First-principles data

compound & symmetry & experimental value & functional & result \\
\hline
cubic Laves phase LuFe2 & - & ordered moment 1.7 μB (for Fe, by neutron diffraction) & RPBE & spin moment of Lu 0.31 μB; spin moment of Fe 2.02 μB \\
Lu & P63/mmc & - & LDA & spin moment of Lu 0.00 μB \\
rhombohedral LuCo3 & R-3m & - & RPBE & spin moment of Lu 0.18 μB; spin moment of Co 1.59 μB \\